[HISS] Cu2Fe3 (R-3m) (remark: not the ground state): N(E) within ~0.2 eV of EF = 0.252 states/eV per atom, spin polarization near the Fermi level = -23.87 %, largest local magnetic moment (spin contribution) = 3.030 μ_B
[DFT (PBEsol)] CuNi3S4 (P-43m): computed bandgap energy = 0.00 eV
[SevenNet-l3i5 (machine-learned potential)] iron monoaluminide (Pm-3m), biaxially strained by -0.8% in the (111) plane: mean atomic volume = 11.7 Å³/atom; vs lab value: unstrained FeAl (Pm-3m): volume = 12.32 Å³/atom (diffraction)
[B3LYP] Ge7Si (P-4m2), biaxially strained by -0.8% in the (001) plane (remark: doubtful: the k-mesh, or the interpolation on it, may be too coarse): computed direct band gap = 1.584 eV
[SCAN] Ba2HfO9SrZr2 (P-3m1): hole effective mass mh* harmonically averaged over directions = 1.263 m_0
[DFT (PBEsol)] SrMg2PbTe4 (P2/m): Voigt–Reuss–Hill shear modulus = 23.11 GPa, Hill-averaged Young's modulus = 59.16 GPa, Poisson's ratio νH in the Hill approximation = 0.280, longitudinal wave velocity of the polycrystalline aggregate = 3.588 km s⁻¹, transverse sound velocity vt of the polycrystalline aggregate = 1.983 km s⁻¹
[SevenNet-l3i5 (machine-learned potential)] MnPt7 (Cmmm), biaxially strained by -0.75% in the (001) plane: mean atomic volume = 15.2 Å³/atom
[DFT (PBEsol)] KUCuS3 (Cmcm), +1% uniaxial strain along [001]: N(E) within ~0.4 eV of EF = 0.957 states/eV per atom, spin polarization near the Fermi level = 97.30 %, largest local magnetic moment (spin contribution) = 1.781 μ_B, strain energy = 0.772 meV atom⁻¹, tension-positive uniaxial stress = 1.093 GPa